- CuBSeS (Cc, No. 9): r2SCANh mean atomic volume 15.4 Å³/atom
- NdNiSb2 (P4/nmm, No. 129): DFT-r2SCAN mean atomic volume 23.6 Å³/atom
- BaPrBi (I4/mmm, No. 139): DFT-r2SCAN mean atomic volume 39.8 Å³/atom
- Pt2InTe3 (P-3m1): r2SCAN+rVV10 mean atomic volume 24.9 Å³/atom
- Zr5O2N5 (C2/m, No. 12): DFT-r2SCAN mean atomic volume 12.0 Å³/atom
- Ba3BiN (P63/mmc): r2SCAN+rVV10 mean atomic volume 33.5 Å³/atom
- MnVS3 (P-1, No. 2): DFT-r2SCAN mean atomic volume 17.8 Å³/atom
- HgPb4 (R-3m, No. 166): DFT-r2SCAN mean atomic volume 30.0 Å³/atom
- K2Pt3SnSe6 (P-3m1, No. 164): DFT-r2SCAN mean atomic volume 27.3 Å³/atom
- strontium aluminate (SrAl2O4) (P21/c, No. 14): DFT-r2SCAN mean atomic volume 13.6 Å³/atom [experiment: SrAl2O4 (P21): volume 13.71 Å³/atom (diffraction)]
- InSiSe3 (P-31m, No. 162): vdW-DF-cx mean atomic volume 24.6 Å³/atom
- Sc6Bi5Te (P-62m, No. 189): DFT-r2SCAN mean atomic volume 27.4 Å³/atom
- MnFeAl (P-3m1), no spin: r2SCAN+rVV10 mean atomic volume 11.0 Å³/atom
- MnPt3 (I4/mmm): DFT-r2SCAN mean atomic volume 15.0 Å³/atom [experiment: MnPt3 (Pm-3m): volume 14.80 Å³/atom (diffraction)]
- ZnGaSnSb3 (Imm2, No. 44): r2SCAN+rVV10 mean atomic volume 30.3 Å³/atom
- Hf2MoIr (Fm-3m, No. 225): DFT-r2SCAN mean atomic volume 17.4 Å³/atom